DFT results

[DFT-r2SCAN] C1 Ca1 N2 [R-3m]: average volume per atom = 14.6 Å^3/atom [measured: volume = 14.54 Å³/atom (diffraction)]
[MACE-MPA-0 (machine-learned potential)] In2 O5 Pb2 [P4/mmm]: E_form = -1.29 eV per atom